Simulation summary

* Co2AgCu2 [R-3m]: PET-OMat-S (machine-learned potential) Voigt–Reuss–Hill shear modulus 50.23 GPa, E_Hill 134.8 GPa, elastic stiffness coefficient c11 245.0 GPa, elastic stiffness coefficient c12 114.9 GPa, elastic stiffness coefficient c13 84.81 GPa, elastic stiffness coefficient c33 227.5 GPa
* cubic perovskite PbSnO3 [Pm-3m]: PET-MAD-S 1.6 (machine-learned potential) Voigt–Reuss–Hill shear modulus 88.46 GPa, E_Hill 225.3 GPa, elastic stiffness coefficient c11 299.8 GPa, elastic stiffness coefficient c12 99.02 GPa, elastic stiffness coefficient c44 81.28 GPa
* open-framework Si (Si24): spline MEAM (force field) Voigt–Reuss–Hill shear modulus 47.65 GPa, E_Hill 125.2 GPa, ν (Hill average) 0.313, theoretical Vickers hardness (H_v, empirical model) 7.195 GPa, longitudinal wave speed c_L in a polycrystal 8.888 km/s, shear sound speed (polycrystalline) 4.634 km/s [experiment: Si (Fd-3m): shear modulus = 66.2 GPa, Young's modulus = 169 GPa (single crystal, bulk crystal), Poisson's ratio = 0.23 (polycrystal), microindentation hardness = 1150 kgf/mm², longitudinal speed of sound = 8429 m/s, or 8.429 km/s; Si (diamond, Fd-3m): transverse speed of sound = 5845 m/s (298 K)]
* In2Al5P7 [I-4m2]: GFN1-xTB (tight binding) Voigt–Reuss–Hill shear modulus 31.44 GPa, E_Hill 82.03 GPa, elastic stiffness coefficient c11 118.8 GPa, elastic stiffness coefficient c12 36.23 GPa, elastic stiffness coefficient c13 56.04 GPa, elastic stiffness coefficient c33 95.30 GPa
* RuNiSi4 [R-3m]: PET-OMat-S (machine-learned potential) Voigt–Reuss–Hill shear modulus 31.89 GPa, E_Hill 89.36 GPa, elastic stiffness coefficient c11 185.2 GPa, elastic stiffness coefficient c12 132.3 GPa, elastic stiffness coefficient c13 124.0 GPa, elastic stiffness coefficient c33 226.2 GPa
* K₃TaBi₂O₉ [P4/mmm, No. 123]: PET-OMat-S (machine-learned potential) Voigt–Reuss–Hill shear modulus 80.19 GPa, E_Hill 190.4 GPa, elastic stiffness coefficient c11 271.6 GPa, elastic stiffness coefficient c12 31.13 GPa, elastic stiffness coefficient c13 17.25 GPa, elastic stiffness coefficient c33 240.5 GPa
* YSc2InN4 [I4/mmm]: GGA-PBE Voigt–Reuss–Hill shear modulus 113.4 GPa, E_Hill 279.7 GPa, elastic stiffness coefficient c11 307.1 GPa, elastic stiffness coefficient c12 97.41 GPa, elastic stiffness coefficient c13 115.1 GPa
* Mg₅ZnS₆ [P4/mmm, No. 123]: GGA-PBEsol Voigt–Reuss–Hill shear modulus 54.61 GPa, E_Hill 133.9 GPa, elastic stiffness coefficient c11 154.6 GPa, elastic stiffness coefficient c12 44.49 GPa, elastic stiffness coefficient c13 45.40 GPa
* Cu₆S₅Se [P3m1, No. 156]: MACE-MPA-0 (machine-learned potential) Voigt–Reuss–Hill shear modulus 19.72 GPa, E_Hill 54.17 GPa, elastic stiffness coefficient c11 97.82 GPa, elastic stiffness coefficient c12 61.13 GPa, elastic stiffness coefficient c13 52.42 GPa, elastic stiffness coefficient c33 116.2 GPa
* ordered In₀.₅Sc₀.₅N [I4̄2d, No. 122]: PET-OMAD-S (machine-learned potential) Voigt–Reuss–Hill shear modulus 42.69 GPa, E_Hill 115.9 GPa, elastic stiffness coefficient c11 171.2 GPa, elastic stiffness coefficient c12 116.1 GPa, elastic stiffness coefficient c13 119.8 GPa, elastic stiffness coefficient c33 170.2 GPa
* Al₅GaWO₁₂ [P1, No. 1]: SevenNet-l3i5 (machine-learned potential) Voigt–Reuss–Hill shear modulus 90.36 GPa, E_Hill 235.1 GPa
* La₄InSnGe₄ [P4/m, No. 83]: SevenNet-0 (machine-learned potential) Voigt–Reuss–Hill shear modulus 16.85 GPa, E_Hill 46.06 GPa, elastic stiffness coefficient c11 69.72 GPa, elastic stiffness coefficient c12 50.29 GPa, elastic stiffness coefficient c13 49.54 GPa, elastic stiffness coefficient c33 83.77 GPa
* GeSiS4 [I-4]: PET-OMat-S (machine-learned potential) Voigt–Reuss–Hill shear modulus 16.12 GPa, E_Hill 38.87 GPa, elastic stiffness coefficient c11 44.58 GPa, elastic stiffness coefficient c12 -0.85 GPa, elastic stiffness coefficient c13 19.30 GPa, elastic stiffness coefficient c33 37.51 GPa
* ordered Sn₀.₅Ge₀.₅O₂ [Cmmm, No. 65]: CHGNet 0.3.0 (machine-learned potential) Voigt–Reuss–Hill shear modulus 67.28 GPa, E_Hill 179.4 GPa, ν (Hill average) 0.334, longitudinal wave speed c_L in a polycrystal 6.524 km/s, shear sound speed (polycrystalline) 3.261 km/s, Debye temperature Θ_D from the average sound velocity 487.2 K
* Ba2HfPbO6 [P4/mmm]: GGA-PBE Voigt–Reuss–Hill shear modulus 78.41 GPa, E_Hill 195.2 GPa, elastic stiffness coefficient c11 251.9 GPa, elastic stiffness coefficient c12 68.09 GPa, elastic stiffness coefficient c13 67.08 GPa
* PtPd₂NiSi₄ [Pm, No. 6]: SevenNet-l3i5 (machine-learned potential) Voigt–Reuss–Hill shear modulus 36.57 GPa, E_Hill 101.5 GPa
* ordered Hf₀.₅Zr₀.₅O₂ [Cmmm, No. 65]: GGA-PBEsol Voigt–Reuss–Hill shear modulus 98.74 GPa, E_Hill 257.1 GPa, energy relative to the Pmmn phase 31.12 meV per atom, ν (Hill average) 0.302, longitudinal wave speed c_L in a polycrystal 6.886 km/s
* InAl₂Sb₃ [Imm2, No. 44]: GGA-PBE Voigt–Reuss–Hill shear modulus 25.56 GPa, E_Hill 64.45 GPa
* InAu₂Sb₃ [P3m1, No. 156]: PET-OMAD-S (machine-learned potential) Voigt–Reuss–Hill shear modulus 5.64 GPa, E_Hill 16.38 GPa, elastic stiffness coefficient c11 75.52 GPa, elastic stiffness coefficient c12 59.67 GPa, elastic stiffness coefficient c13 44.92 GPa, elastic stiffness coefficient c33 66.24 GPa
* ordered Cd₀.₅Hg₀.₂₅Zn₀.₂₅S [P3m1, No. 156], P3m1 order with 30% unlike pairs: Stillinger-Weber (force field) Voigt–Reuss–Hill shear modulus 35.31 GPa, E_Hill 91.19 GPa, elastic stiffness coefficient c11 124.5 GPa, elastic stiffness coefficient c12 48.63 GPa, elastic stiffness coefficient c13 45.43 GPa, elastic stiffness coefficient c33 127.6 GPa
* Ta₃W₂Pt₅ [P4/mmm, No. 123]: MACE-MPA-0 (machine-learned potential) Voigt–Reuss–Hill shear modulus 127.8 GPa, E_Hill 334.5 GPa, elastic stiffness coefficient c11 466.0 GPa, elastic stiffness coefficient c12 197.7 GPa, elastic stiffness coefficient c13 204.4 GPa, elastic stiffness coefficient c33 481.7 GPa
* CoCu [P-6m2]: EAM (force field) Voigt–Reuss–Hill shear modulus 60.97 GPa, E_Hill 159.9 GPa, elastic stiffness coefficient c11 236.2 GPa, elastic stiffness coefficient c12 120.5 GPa, elastic stiffness coefficient c13 71.92 GPa, elastic stiffness coefficient c33 267.9 GPa
* PdAgNiIn [P3m1]: PET-OMat-S (machine-learned potential) Voigt–Reuss–Hill shear modulus 25.99 GPa, E_Hill 71.92 GPa, elastic stiffness coefficient c11 112.5 GPa, elastic stiffness coefficient c12 85.18 GPa, elastic stiffness coefficient c13 93.80 GPa, elastic stiffness coefficient c33 192.7 GPa
* BiNbSe₄ [Cm, No. 8]: PET-OMat-S (machine-learned potential) Voigt–Reuss–Hill shear modulus 5.89 GPa, E_Hill 15.53 GPa, ν (Hill average) 0.319, longitudinal wave speed c_L in a polycrystal 1.937 km/s, shear sound speed (polycrystalline) 0.999 km/s, Debye temperature Θ_D from the average sound velocity 108.4 K
* InP [R-3m]: PBE+D3 Voigt–Reuss–Hill shear modulus 30.61 GPa, E_Hill 77.74 GPa, elastic stiffness coefficient c11 98.70 GPa, elastic stiffness coefficient c12 34.59 GPa, elastic stiffness coefficient c13 25.99 GPa [experiment: InP (F-43m): shear modulus = 34.3 GPa (isotropic average of measured elastic constants), Young's modulus = 89 GPa]
* ordered Ta₀.₅Nb₀.₅P [Imm2, No. 44]: PET-MAD-S 1.6+D3(BJ) (machine-learned potential) Voigt–Reuss–Hill shear modulus 101.2 GPa, E_Hill 254.1 GPa, ν (Hill average) 0.256, longitudinal wave speed c_L in a polycrystal 5.867 km/s, shear sound speed (polycrystalline) 3.362 km/s, Debye temperature Θ_D from the average sound velocity 445.3 K
* β-CuAlO₂: rigid-ion Morse (force field) (remark: doubtful: it relaxed to a cell whose proportions differ from the given one's by over 8%) Voigt–Reuss–Hill shear modulus 50.15 GPa, E_Hill 138.7 GPa, ν (Hill average) 0.383, longitudinal wave speed c_L in a polycrystal 6.927 km/s, shear sound speed (polycrystalline) 3.020 km/s, Debye temperature Θ_D from the average sound velocity 483.7 K
* YFeO3 [Pm-3m]: SevenNet-0 (machine-learned potential) Voigt–Reuss–Hill shear modulus 75.68 GPa, E_Hill 197.9 GPa, elastic stiffness coefficient c11 284.3 GPa, elastic stiffness coefficient c12 114.8 GPa, elastic stiffness coefficient c44 70.17 GPa, ν (Hill average) 0.307
* Ti₂CrC₂N [I4mm, No. 107]: PET-OMat-S (machine-learned potential) Voigt–Reuss–Hill shear modulus 151.2 GPa, E_Hill 376.9 GPa, elastic stiffness coefficient c11 448.4 GPa, elastic stiffness coefficient c12 179.9 GPa, elastic stiffness coefficient c13 123.8 GPa, elastic stiffness coefficient c33 476.1 GPa
* L12 Zr₃Al: EAM (force field) Voigt–Reuss–Hill shear modulus 22.65 GPa, E_Hill 62.40 GPa, elastic stiffness coefficient c11 97.92 GPa, elastic stiffness coefficient c12 78.56 GPa, elastic stiffness coefficient c44 39.54 GPa, ν (Hill average) 0.378 [experiment: Young's modulus = 135 GPa (L1_2)]
* YSc₂N₃ [P3̄m1, No. 164]: GGA-PBE (remark: doubtful) Voigt–Reuss–Hill shear modulus 137.4 GPa, E_Hill 329.4 GPa, elastic stiffness coefficient c11 365.6 GPa, elastic stiffness coefficient c12 94.61 GPa, elastic stiffness coefficient c13 84.58 GPa, elastic stiffness coefficient c33 383.8 GPa
* epsilon-InSe [P-6m2]: PBE+D3(BJ) Voigt–Reuss–Hill shear modulus 14.48 GPa, E_Hill 36.80 GPa, elastic stiffness coefficient c11 61.99 GPa, elastic stiffness coefficient c12 22.68 GPa, elastic stiffness coefficient c13 13.19 GPa